Calculations on O6Pb2TiZr in P4mm with GGA-PBE yield a volume of 14 A^3/atom.
Calculations on GeMgN2 in P3m1 with PET-OMat-S (machine-learned potential) yield an elastic constant C44 of 56.97 GPa.
With GGA-PBE, we obtain for Al4AuPd in R-3m (at p = 10 GPa) a near-Fermi-level density of states (DOS, window half-width ≈ 0.2 eV) of 0.329 states/eV per atom.
In the lab, unstrained SrTe (Fm-3m) shows a smallest direct gap of 3.6 eV (optical spectroscopy). With GW (G₀W₀@PBE), we obtain for rocksalt SrTe (-1.5% equibiaxial strain in (001)) a calculated lowest direct bandgap of 3.551 eV.
Calculations on O6RbW2 in Fd-3m (+1.6% equibiaxial strain in (001), other strain components zero) with LDA yield an average nearest-neighbor distance of 2.072 Å, a shortest O–X distance (X in the first shell) of 1.924 Å and a d_max from O to its first coordination shell of 1.937 Å.
Calculations on C5PbSi5Sn in P3m1 with vdW-DF-C09 yield a calculated VBM–CBM gap of 0.0 eV.
Calculations on an isolated sheet of FIPb (isotropic in-plane strain of -1.5%) with vdW-DF-cx yield an E_strain of 2.399 meV per atom and a mean normal membrane stress (tension positive) of -0.927 N/m.
With GGA-PBEsol, we obtain for Ca2O6SnZr in P4/mmm a shear modulus (VRH average) of 86.46 GPa, a Hill-averaged Young's modulus of 220.8 GPa, an elastic constant C11 of 276.5 GPa, an elastic constant C12 of 144.1 GPa and an elastic constant C13 of 78.16 GPa.
With PET-OMat-S (machine-learned potential), we obtain for Ga2InN3 in Imm2 a volume of 13 A^3/atom.
Experiment gives IK (Fm-3m) at ambient pressure an electronic permittivity of 2.68 (298 K). With GGA-PBE, we obtain for IK in P63/mmc (at p = 1 GPa) a lowest zone-center optical phonon frequency (negative if imaginary) of 52.10 cm-1 and a direction-averaged optical dielectric constant of 2.916.
Calculations on Co2SiGe in Pmc21 (+0.8% uniaxial strain along [100]) with GGA-PBE yield a d_max from Ge to its first coordination shell of 2.685 Å and an average strain perpendicular to the loading direction of -0.256 %.
Calculations on Mo3NiTi2 in P3m1 (at p = 5 GPa) with revPBE yield a near-Fermi-level density of states (DOS, window half-width ≈ 0.2 eV) of 1.126 states/eV per atom.
Experiment gives unstrained Ga0.5In0.5Sb (alloy, F-43m) a band gap of 0.34 eV. With HSE, we obtain for GaInSb2 in P3m1 (uniaxially strained by -3.6% along [11-20]) (remark: doubtful: the step to a band edge, which was taken from another method's bands, may not hold here) a calculated VBM–CBM gap of 0.0 eV.
Calculations on Hf2ZrAl in Pmm2 (+0.8% biaxial strain in the (010) plane) with GGA-PBEsol yield a near-Fermi-level density of states (DOS, window half-width ≈ 0.2 eV) of 0.887 states/eV per atom, a mean carrier speed at the Fermi energy of 2.674 10⁵ m/s, an E_strain of 1.174 meV per atom and a mean in-plane normal stress in the tension-positive convention of 1.315 GPa.
Calculations on As2Ga2Sr in P21/c (-1% equibiaxial strain in (001)) with MACE-MPA-0 (machine-learned potential) yield an E_strain of 0.902 meV per atom and a mean in-plane normal stress in the tension-positive convention of -0.578 GPa.
Calculations on PbSiC2 in P63mc with GGA-PBE yield a volume of 14 A^3/atom.